Calculated properties

Calculations on CuAu-type InGaAs2 with SevenNet-l3i5 (machine-learned potential) yield a mean atomic volume of 26.7 Å³/atom.

Calculations on rock-salt PbTe (space group Fm-3m) with DFT-PBE yield a cell length a of 6.563 Å, a ρ_calc of 7.868 g/cm³, a mean NN distance of 3.281 Å, a distance from lead to the closest atom in its first coordination shell of 3.281 Å and a maximum distance from Pb to its first-shell neighbors of 3.281 Å. Experimentally, it has a = 6.462 Å (rock salt, 300 K, synchrotron powder XRD) and a density of 8.164 g/cm³ (rock salt).

Calculations on orthorhombic BaSrTi2O6 (space group Imm2) with DFT-HSE06 yield a calculated minimum direct band gap of 3.473 eV. As measured, BaSrTi2O6 (alloy, Pm-3m) has a smallest direct gap of 3.96 eV (film, optical transmittance).

With EAM (force field), we obtain for orthorhombic Fe2Pt3Ni3 (space group Pmmm) a bulk elastic modulus of 194 GPa.